Sr3P4O13 (P1) by DD-r²SCANH with spin-orbit coupling -> DD-r2SCANH minimum direct gap minus fundamental gap 0.02 eV
CoPdSb4 (P2/m) by r2SCAN meta-GGA -> density ρ 8.21 g/cm³, energy relative to competing phases 8 meV per atom, atomization energy per atom 3.40 eV/atom, total DOS at the Fermi energy 0.25 per eV per atom
Ca2TiGeO6 (R-3) by DD-r²SCANH with spin-orbit coupling -> DD-r2SCANH minimum direct gap minus fundamental gap 0.00 eV
Rb2OsO4 (P-62m) by r2SCAN meta-GGA -> ΔHf -1.55 eV/atom
B1 titanium monoxide by r²SCAN+rVV10 -> density ρ 5.42 g/cm³, atomization energy per atom 6.46 eV/atom, total DOS at the Fermi energy 0.507 per eV per atom; vs experiment: density = 4.95 g/cm³ (fcc), cohesive energy = 6.42 eV per atom (cubic, atomization enthalpy at 298 K, thermochemical cycle)
copper(I) tetrachloroaluminate (CuAlCl4) (I-4) by HSE06 hybrid DFT -> computed E_gap 4.69 eV; vs experiment: CuAlCl4 (P-42c): optical gap = 4.3 eV (powder, diffuse reflectance edge)
beta-Mn2V2O7 (C2/m) by HSE06 hybrid DFT -> magnetization M 0.00 Bohr magnetons per atom
yttrium orthoaluminate (YAlO3) (R-3c) by r2SCAN meta-GGA -> V/N 10.1 A^3/atom; vs experiment: YAlO3 (P63/mmc): volume = 12.34 Å³/atom (diffraction)